monoclinic ordered GeS0.125Se0.875 (Cm, #8), +0.8% biaxial strain in the (001) plane | LDA | calculated E_gap 0.80 eV
orthorhombic ordered AlP0.25As0.75 (Pmm2, #25) | LAK | calculated E_gap 2.05 eV
W3MoS6Se2 (Imm2), +1% biaxial strain in the (010) plane | PBE+D3(BJ) | calculated E_gap 0.69 eV
α-PbO (P4/nmm) | HSE06 | calculated E_gap 2.00 eV; vs observed: band gap 1.9 eV (tetragonal, indirect)
SrAs2O6 (P-31m), on the lattice of CaAs2O6 | GW (G0W0 from PBE) | calculated E_gap 5.86 eV
trigonal Ce2Se6Zr (P-3m1, #164) | PBEsol | calculated E_gap 0.00 eV
Al2O3 (R-3) | GW (G0W0 from PBE) | calculated E_gap 8.32 eV; vs observed: Al2O3 (phase not stated): band gap 8.8 eV (approximate)
monoclinic Al2O5Si (C2/c, #15) | HSE06@PBE | calculated E_gap 7.94 eV; vs observed: Al2O5Si (Pnma): band gap 9.1 eV (single crystal, XPS valence edge plus core-level electron energy loss onset)
Hf2TiS3Se3 (Cm), +0.75% biaxial strain in the (001) plane | LDA (remark: doubtful: the gap is so narrow that the bands may be crossed or inverted) | calculated E_gap 0.12 eV
W3MoSe7Te (Cm), +1.12% shear strain between [001] and [010] | rVV10 (remark: doubtful: the k-points may have missed a band edge, or a crossing of bands) | calculated E_gap 0.84 eV
monoclinic ScTaO4 (scandium tantalate) (P21, #4), +3% biaxial strain in the (100) plane | HSE06 | calculated E_gap 4.51 eV
hexagonal ordered InGa0.5Al0.5S3 (P-6m2, #187), at 2 GPa | RPBE | calculated E_gap 0.56 eV
t-hafnium oxide, -1.5% biaxial strain in the (001) plane | PBEsol | calculated E_gap 4.54 eV; vs observed: unstrained HfO2 (phase not stated): band gap 6.07 eV
Ti4Co7Si6 (Im-3m) | PBEsol | calculated E_gap 0.00 eV
delafossite CuGaO2 (R-3m) | PBEsol+U | calculated E_gap 1.30 eV; vs observed: band gap 2.55 eV (powder, optical absorption)
monoclinic CO6Si2 (C2, #5) | HSEsol | calculated E_gap 8.13 eV